First-principles data

Within vdW-DF, tetragonal MgCd2Hg2Se5 (space group I-4m2) (-3.6% uniaxial strain parallel to [110]) is found to have an atomic volume of 31.5 Å³ per atom.
Experimentally, unstrained EuC2 (C2/c) has a volume of 18.70 Å³/atom (298 K, diffraction). tetragonal EuC2 (space group I4/mmm) (biaxially strained by +1% in the (001) plane) was studied in r2SCAN, where its atomic volume equals 17.0 Å³ per atom.
tetragonal Ca2InGaN2 (space group P4mm) (3 GPa) was studied in r²SCAN-L, where its DOS near EF (about ±0.2 eV) equals 0.138 states/eV per atom.
Within TASK, tetragonal Ga4Al2P3As3 (space group P-4m2) is found to have an orientationally averaged effective hole mass (harmonic average) of 0.247 m_e.
Within HSE06, monoclinic WO3 (space group P21/c) (-3% uniaxial strain parallel to [100]) (remark: doubtful) is found to have a strain-induced change in total energy of 1.671 meV/atom and a uniaxial stress (+ tensile, − compressive) of -0.993 GPa.
Within r2SCAN, trigonal Sc2PtGa3 (space group P3m1) is found to have a formation enthalpy of -0.89 eV/atom.
Within r2SCAN, LaHSe2 (space group P21/m) is found to have a low-frequency dielectric constant of 11.3.
PdNiSi (space group P4/nmm) was studied in r²SCAN+rVV10, where its atomic volume equals 12.5 Å³ per atom.
Within SevenNet-l3i5 (machine-learned potential), orthorhombic BaGe2O3 (space group Imma) (remark: without LO-TO splitting) is found to have a highest Γ-point phonon frequency of 708 cm-1.
Experimentally, Lu2O3 (Ia-3) has a thermal conductivity of 12.5 W/(m K) (295 K). Experimentally, Lu2O3 (bixbyite, Ia-3) has a thermal conductivity of 12.5 W/(m K) (303 K, undoped) and a thermal conductivity of 12.6 W/(m K). Lu2O3 (space group R-3) was studied in r2SCAN, where its lowest zone-center optical phonon frequency (negative if imaginary) equals 100.6 cm-1, its orientation-averaged phonon thermal conductivity at 300 K equals 10.79 W m⁻¹ K⁻¹, its κL (⊥ c, 300 K) equals 12.42 W m⁻¹ K⁻¹, its κL,c(300 K) equals 7.535 W m⁻¹ K⁻¹ and its average κL at 300 K (isotopically pure) equals 10.79 W m⁻¹ K⁻¹.
Within MACE-MPA-0 (machine-learned potential), rhombohedral HgGaSbTe (space group R3m) is found to have an atomic volume of 33.3 Å³ per atom.
Within HSE06+BSE, monoclinic Sr2CdO2Br2 (space group C2/m) is found to have a n_BSE(589 nm) of 2.099.
rhombohedral Na7NbO6 (space group R3) was studied in MACE-MPA-0 (machine-learned potential), where its formation enthalpy equals -1.80 eV/atom.
orthorhombic Cs4Na2Li2TeSe3 (space group Fmm2) (1.5 GPa) was studied in r2SCAN, where its atomic volume equals 31.2 Å³ per atom.
tetragonal Zr3CoZn2 (space group P4/mmm) was studied in PBEsol (remark: not the ground state; doubtful), where its DOS near EF (about ±0.2 eV) equals 0.618 states/eV per atom.
SnSi3 (space group Imm2) (+0.8% uniaxial strain along [001]) was studied in GFN1-xTB (tight binding), where its strain-induced change in total energy equals 0.467 meV/atom and its uniaxial stress (+ tensile, − compressive) equals 0.753 GPa.